Formula	Symmetry	Case	Method	Remark	Result	measured
Ba2ZnTeO6	Fm-3m	-	GGA-PBE	-	lattice constant a 8.263 Å; density 6.637 g/cm³; mean distance to the nearest neighbour 2.179 Å	-
CdZnGa4O8	F-43m	-	GGA-PBEsol	-	shear modulus (Hill average) 64.44 GPa; Young's modulus (Hill average) 172.5 GPa; elastic constant C11 229.8 GPa; elastic constant C12 152.2 GPa; elastic constant C44 90.51 GPa	-
WV3O8	Cmmm	-	GGA-PBE	doubtful	largest spin moment on one atom 1.262 μB	-
ordered Cd0.5Zn0.5Se	P3m1	-	MACE-MPA-0 (machine-learned potential)	-	shear modulus (Hill average) 18.03 GPa; Young's modulus (Hill average) 47.97 GPa; elastic constant C11 70.39 GPa; elastic constant C12 37.09 GPa; elastic constant C13 29.08 GPa; elastic constant C33 93.70 GPa	-
Fe5Co3PtNi	Amm2	+2% (001) biaxial strain	PET-OMat-S (machine-learned potential)	-	volume 11.9 Å³ per atom	-
Ti2TaNbO8	C2/m	-	PBE+U	-	density of states within about 0.4 eV of the Fermi level 0.504 states/eV per atom; spin polarisation near the Fermi level 25.96 %; largest spin moment on one atom 0.233 μB	-
Pb3VPO8	R3m	-	rev-vdW-DF2	-	volume 14.1 Å³ per atom	-
Mg2Pd3O8	P6_3mc	-	PET-OMAD-S (machine-learned potential)	-	elastic constant C44 42.64 GPa; Poisson's ratio (Hill average) 0.323; longitudinal speed of sound in a polycrystal 5.931 km/s; transverse speed of sound in a polycrystal 3.034 km/s; elastic Debye temperature 453.9 K	-
MnRu2Co	Imm2	-	PET-OMat-S (machine-learned potential)	-	lowest optical phonon at the zone centre (negative if imaginary) -82.55 cm⁻¹	-
InTe	P6_3/mmc	at the lattice parameters of InSe	LDA	-	bulk modulus 69 GPa	InTe (I4/mcm): bulk modulus 28.7 GPa (high-pressure diffraction)
TlI-type SnS	-	-1% (100) biaxial strain	GGA-PBEsol	-	longest distance from Sn to its first shell of neighbours 2.861 Å	-
AlVTe4	-	2D slab	GGA-PBE	-	net moment 0.00 μB per atom	-
LuSi2TaO8	I-4m2	-	LDA	-	mean electron mass 1.74 electron masses	-
ordered Mg0.5Cd0.5Se	R3m	+0.5% (10-10) biaxial strain	r²SCAN	-	static permittivity 8.2	-
AuGaTe2	P4/mmm	P4/mmm ordering, 50% unlike pairs	GGA-PBE	-	energy of formation -0.14 eV per atom	-
CdSe	Fm-3m	-	PBE+D3	doubtful	density of states within about 0.2 eV of the Fermi level 0.179 states/eV per atom	-
BaCaTi2O6	P4/mmm	-	MACE-MPA-0 (machine-learned potential)	-	volume 12.4 Å³ per atom	-
ordered Sn0.125Si0.875C	R3m	+1.2% shear deformation between [0001] and [1-100]	GFN1-xTB (tight binding)	-	hole mass (harmonic mean over directions) 1.565 m_e	-
SrHf7	Pmm2	+1.5% (001) biaxial strain	GGA-PBEsol	-	volume 23.6 Å³ per atom	-
CuHg4As3	P-6m2	-	GGA-PBEsol	-	energy of formation 0.23 eV per atom	-
CoNiSi4	P4/mmm	+2% (001) biaxial strain	GFN1-xTB (tight binding)	-	lowest optical phonon at the zone centre (negative if imaginary) -64.57 cm⁻¹	-
Mg4AuBi2Sb3	Pm	+2.4% strain along [100], no Poisson relaxation	GGA-PBE	-	mean distance to the nearest neighbour 2.837 Å; shortest distance from Au to its first shell of neighbours 2.655 Å; longest distance from Au to its first shell of neighbours 2.766 Å	-
FeRh2Pd	P4mm	-	GGA-PBEsol	-	density of states within about 0.2 eV of the Fermi level 1.452 states/eV per atom; mean Fermi velocity 2.653 10⁵ m/s; spin polarisation near the Fermi level -6.20 %; largest spin moment on one atom 2.920 μB	-
kieserite-type MgH2SeO5	-	-1.5% uniaxial strain parallel to [010]	PET-OMat-S (machine-learned potential)	-	volume 11.2 Å³ per atom	-